Calculated properties

RhOCl2 [Immm]
functional: r²SCAN+rVV10
remark: the magnetic order is undecided
max. atomic moment: 0.51 μB
magnetization: 0.00 T
abs(P(E$_F$)): 0.0 %
energy of the lowest non-ferromagnetic order relative to the ferromagnetic state: -0.8 meV per magnetic atom

TiF$_3$ (titanium trifluoride) [I4$_1$/a]
functional: r²SCAN+U
max. atomic moment: 0.72 μB
magnetization: 0.15 T
energy of the lowest non-ferromagnetic order relative to the ferromagnetic state: 3 meV per magnetic atom

Cs2MnVF6 [P4/mmm]
functional: r²SCAN+U
max. atomic moment: 4.30 μB
energy of the lowest non-ferromagnetic order relative to the ferromagnetic state: -7.6 meV per magnetic atom

Fe$_9$Co$_{16}$Al$_7$ [Fm-3m]
functional: DFT-r2SCAN
max. atomic moment: 3.01 μB
magnetization: 1.44 T
abs(P(E$_F$)): 98 %
energy of the lowest non-ferromagnetic order relative to the ferromagnetic state: 71 meV per magnetic atom

Tl$_2$CoI$_4$ [I-42m]
functional: DFT-r2SCAN
max. atomic moment: 2.47 μB
magnetization: 0.13 T
energy of the lowest non-ferromagnetic order relative to the ferromagnetic state: 0.0 meV per magnetic atom

double perovskite Ba2FeMoO6 [Fm-3m]
functional: DFT-r2SCAN
max. atomic moment: 3.74 μB
magnetization: 0.36 T
abs(P(E$_F$)): 100 %
experimental value: ordered moment 4.1 μB (for Fe, give or take 0.1, at 10 K, by neutron diffraction, on a powder), saturation moment per atom 0.39 μB (powder, 5 K, SQUID magnetometry at 5 T)

Co$_3$S$_2$ [R32]
functional: DFT-r2SCAN
max. atomic moment: 1.23 μB
magnetization: 0.00 T
abs(P(E$_F$)): 0.0 %
energy of the lowest non-ferromagnetic order relative to the ferromagnetic state: -41 meV per magnetic atom

Sr$_3$MnTiO$_7$ [I4mm]
functional: r²SCAN+U
max. atomic moment: 2.57 μB
magnetization: 0.00 T
energy of the lowest non-ferromagnetic order relative to the ferromagnetic state: -42 meV per magnetic atom

Mn7O6F2 [Cm]
functional: r²SCAN+U
max. atomic moment: 4.01 μB
magnetization: 0.27 T
energy of the lowest non-ferromagnetic order relative to the ferromagnetic state: -118 meV per magnetic atom

BeMnSiO4 [Pc]
functional: r²SCAN+U
max. atomic moment: 4.14 μB
magnetization: 0.00 T
energy of the lowest non-ferromagnetic order relative to the ferromagnetic state: -8 meV per magnetic atom

Na$_6$CuPt$_2$O$_6$ [Immm]
functional: DFT-r2SCAN
remark: the magnetic order is undecided
max. atomic moment: 0.60 μB
magnetization: 0.06 T
energy of the lowest non-ferromagnetic order relative to the ferromagnetic state: 0.0 meV per magnetic atom

MnOs [P6$_3$/mmc]
functional: DFT-r2SCAN
max. atomic moment: 3.25 μB
magnetization: 0.00 T
abs(P(E$_F$)): 0.0 %
energy of the lowest non-ferromagnetic order relative to the ferromagnetic state: -236.3 meV per magnetic atom

MnRhGe [P-62m]
functional: DFT-r2SCAN
max. atomic moment: 3.91 μB
abs(P(E$_F$)): 29 %
energy of the lowest non-ferromagnetic order relative to the ferromagnetic state: 55.1 meV per magnetic atom

LiCo$_3$Fe$_2$O$_8$ [R-3m]
functional: r²SCAN+U
max. atomic moment: 3.72 μB
magnetization: 0.00 T
energy of the lowest non-ferromagnetic order relative to the ferromagnetic state: -47 meV per magnetic atom

Li2CrVO4 [Imma]
functional: r²SCAN+U
max. atomic moment: 2.41 μB
magnetization: 0.17 T
energy of the lowest non-ferromagnetic order relative to the ferromagnetic state: -54 meV per magnetic atom

MnPt3O7 [R-3]
functional: r²SCAN+U+rVV10
max. atomic moment: 3.99 μB
magnetization: 0.00 T
energy of the lowest non-ferromagnetic order relative to the ferromagnetic state: -11.1 meV per magnetic atom

UFe2C2 [P-3m1]
functional: DFT-r2SCAN
max. atomic moment: 2.21 μB
magnetization: 0.00 T
abs(P(E$_F$)): 0.0 %

Mg$_9$Ni$_4$Al$_2$O$_{16}$ [P4/mmm]
functional: DFT-PBEsol
max. atomic moment: 1.27 μB
magnetization: 0.00 T

Cs$_2$NaTcCl$_6$ [Fm-3m]
functional: DFT-r2SCAN
max. atomic moment: 1.43 μB

CaCr$_2$O$_4$ (calcium chromite) [Fd-3m]
functional: DFT-r2SCAN
max. atomic moment: 2.46 μB
magnetization: 0.00 T
energy of the lowest non-ferromagnetic order relative to the ferromagnetic state: -1.2 meV per magnetic atom
experimental value: CaCr2O4 (Pnma): ordered moment 2.88 μB (for Cr, 1.5 K, neutron powder diffraction)

Li$_3$B$_2$I [P6$_3$/mmc]
functional: DFT-r2SCAN
max. atomic moment: 0.01 μB
magnetization: 0.02 T
abs(P(E$_F$)): 47 %
energy of the lowest non-ferromagnetic order relative to the ferromagnetic state: 2 meV per magnetic atom

CrRh [P6$_3$/mmc]
functional: DFT-r2SCAN
max. atomic moment: 2.91 μB
magnetization: 0.00 T
abs(P(E$_F$)): 0.0 %
energy of the lowest non-ferromagnetic order relative to the ferromagnetic state: -389 meV per magnetic atom

Ba$_3$MnPdO$_5$ [C2/c]
functional: DFT-HSE06
max. atomic moment: 3.24 μB
magnetization: 0.00 T
energy of the lowest non-ferromagnetic order relative to the ferromagnetic state: 0.0 meV per magnetic atom

CrV$_2$Cl$_6$ [Pc]
functional: r²SCAN+U+rVV10
max. atomic moment: 3.48 μB
magnetization: 0.00 T
energy of the lowest non-ferromagnetic order relative to the ferromagnetic state: -83 meV per magnetic atom

LiAgZr2F11 [C2/m]
functional: DFT-r2SCAN
max. atomic moment: 0.62 μB
magnetization: 0.00 T
energy of the lowest non-ferromagnetic order relative to the ferromagnetic state: -7 meV per magnetic atom

La3GdO6 [P3m1]
functional: DFT-r2SCAN
max. atomic moment: 6.85 μB
magnetization: 0.00 T
energy of the lowest non-ferromagnetic order relative to the ferromagnetic state: -1 meV per magnetic atom

MnTiO$_4$ [I4$_1$/a]
functional: r²SCAN+U
remark: the magnetic order is undecided
max. atomic moment: 2.58 μB
magnetization: 0.00 T
energy of the lowest non-ferromagnetic order relative to the ferromagnetic state: -2 meV per magnetic atom

LiCuO$_2$ [P3m1]
functional: DFT-r2SCAN
max. atomic moment: 1.01 μB
magnetization: 0.00 T
energy of the lowest non-ferromagnetic order relative to the ferromagnetic state: -3.1 meV per magnetic atom

TaRuPt [I4mm]
functional: DFT-r2SCAN
max. atomic moment: 0.55 μB
magnetization: 0.19 T
abs(P(E$_F$)): 25 %
energy of the lowest non-ferromagnetic order relative to the ferromagnetic state: 12.2 meV per magnetic atom

LiTiTe$_2$ [R3m]
functional: r²SCAN+rVV10
remark: the magnetic order is undecided
max. atomic moment: 0.87 μB
magnetization: 0.13 T
energy of the lowest non-ferromagnetic order relative to the ferromagnetic state: 1 meV per magnetic atom

perovskite CeLuO$_3$
functional: r²SCAN+U
remark: the magnetic order is undecided
max. atomic moment: 0.94 μB
magnetization: 0.16 T
energy of the lowest non-ferromagnetic order relative to the ferromagnetic state: 0.0 meV per magnetic atom

PbCu2Cl6 [P21]
functional: r²SCAN+rVV10
max. atomic moment: 0.58 μB
magnetization: 0.00 T
energy of the lowest non-ferromagnetic order relative to the ferromagnetic state: -2 meV per magnetic atom